Simulation summary

PBEsol+DMFT gives Sn_Bi in monoclinic BiNiF₅ (space group C2/c) (1 in 4) (remark: not the ground state) a maximum long-time d-shell magnetic moment in the paramagnetic phase of 1.926 μB and a largest instantaneous d-shell magnetic moment of 1.946 μB.
Measurements on bulk ZnIn2Se4 (alloy, I-42m) find a smallest direct gap of 1.82 eV. HSE06+D3(BJ) predicts that a 2D slab of trigonal zinc indium selenide (ZnIn₂Se₄) (space group P3m1) (1 layer) (remark: doubtful: the run may have ended in a false, metastable or unconverged electronic or spin state) has a calculated Eg^dir of 0.239 eV.
r2SCAN predicts that a neutral P vacancy (site 3 of 6) in Ta3Nb5P8 (space group Amm2) (32-atom cell) has a mean radial displacement of the defect's first coordination shell (positive outward) of 0.022 Å and a maximum host-atom displacement of 0.058 Å.
r²SCAN+SOC gives Ta_Sc in hexagonal AlGaSc (space group P6̄m2) (1 in 12) a DOS within ~0.4 eV of EF of 0.336 states/eV per atom.
HSE12 gives the (100) surface of Al6AsSb5 (space group C2) (6.4 Å film) a valence band maximum below the vacuum level of 5.6 eV.
HISS predicts that the (110) surface of Li2CaBr4 (space group C2/m) (12.1 Å film) has a calculated energy gap of 6.2 eV.
r2SCAN gives the (10-10) surface of CoO (space group P63mc) (14.9 Å film) (remark: not the ground state; doubtful: it includes the strain energy of another functional's geometry) a specific surface energy of -0.6 J m-2.
HISS predicts that Au_Cu in a sheet of CrCu₂S₄ (1 in 8) has a valence band maximum below the vacuum level of 6.1 eV.